Computed values

With DFT-r2SCAN, we obtain for Li1 Mn1 O4 V1 [Cmcm] a V/N of 11 Å^3/atom. When it is measured, the volume is 11.45 Å³/atom (297 K, diffraction). Calculations on Cs1 Mo1 P2 S7 [C2] with DFT-r2SCAN yield a V/N of 27 Å^3/atom. With HSE06+D3, we obtain for I1 O1 Sc1 [Pmmn] a V/N of 22 Å^3/atom. With DFT-r2SCAN, we obtain for Cs2 Cu1 O2 [Immm] a V/N of 20 Å^3/atom. Experiment gives Cs2 Cu1 O2 (I4/mmm) a volume of 23.03 Å³/atom (diffraction). Calculations on As2 Ba2 O9 V1 [P21] with r²SCAN+U yield a V/N of 15 Å^3/atom. With r²SCAN+rVV10, we obtain for Co1 Ga2 Mg1 [P21/c] a V/N of 15 Å^3/atom. With r²SCAN+rVV10, we obtain for Li3PaSe4 [I-43m] a V/N of 22 Å^3/atom. Calculations on SbAsClF7 [P-1] with r²SCAN+D4 yield a V/N of 17 Å^3/atom.